First-principles data

DFT-HSE06 run on MgCd6Se3Te4 [R3m], neutral Te vacancy (site 2 of 4), 42-atom cell finished: calculated largest gap near EF = 1.354 eV, calculated energy gap between occupied and unoccupied states = 1.354 eV
HISS run on tetragonal Y₂MnSe₄ [I4₁/amd, no. 141], Ga_Mn, 1 in 4 (remark: doubtful: the moment doesn't fit the electron count, so bands are partly filled on this k-mesh) finished: calculated largest gap near EF = 1.124 eV, calculated energy gap between occupied and unoccupied states = 0.000 eV, total spin magnetic moment of the cell = 14.5 μB, largest local spin magnetic moment μ_spin = 4.617 μB
r²SCANh run on kesterite AgCuZnSnSe₄ (remark: doubtful) finished: calculated largest gap near EF = 0.758 eV; vs observed: AgCuZnSnSe4 (alloy, I-4): band gap = 1.12 eV (film)
DFT-HSE06 run on orthorhombic Ga₃BNP₃ [Amm2, no. 38] finished: calculated largest gap near EF = 0.529 eV, calculated energy gap between occupied and unoccupied states = 0.529 eV
DD-r²SCANH+SOC run on orthorhombic Cu₂CdSiSe₂Te₂ [Fmm2, no. 42], Ag_Cu, 25% Ag finished: calculated largest gap near EF = 1.070 eV, calculated energy gap between occupied and unoccupied states = 1.070 eV
r²SCANh run on orthorhombic GdSeO₃Cl [Pnma, no. 62], P_O (2-fold site), 1 in 12 finished: calculated largest gap near EF = 1.648 eV, calculated energy gap between occupied and unoccupied states = 1.570 eV, total spin magnetic moment of the cell = 29 μB, largest local spin magnetic moment μ_spin = 6.948 μB
EV93 run on monoclinic RbK₃Cd₂Sn₂ [Pm, no. 6] finished: calculated largest gap near EF = 0.269 eV, calculated energy gap between occupied and unoccupied states = 0.269 eV
DFT-HSE06 run on triclinic Mg₂Pb₅Se₇ [P1̄, no. 2], Na_Mg, 1 in 4 finished: calculated largest gap near EF = 1.122 eV, calculated energy gap between occupied and unoccupied states = 0.000 eV
DFT (LDA) run on orthorhombic CsBeCuS₂ [Cmme, no. 67], Ga_Be, 1 in 8 finished: calculated largest gap near EF = 1.720 eV, calculated energy gap between occupied and unoccupied states = 0.000 eV
DFT (LDA) run on monoclinic In₃GaSe₄ [Cm, no. 8] finished: calculated largest gap near EF = 0.253 eV, calculated energy gap between occupied and unoccupied states = 0.253 eV
DFT (LDA) run on monoclinic Ga₆Al₂P₃As₅ [Pm, no. 6], P_As (q = 0) (site 2 of 5), 32-atom cell finished: calculated largest gap near EF = 0.961 eV, calculated energy gap between occupied and unoccupied states = 0.961 eV
DFT-PBEsol run on triclinic Te₂O₃F₂ [P1̄, no. 2] finished: calculated largest gap near EF = 3.446 eV, calculated energy gap between occupied and unoccupied states = 3.446 eV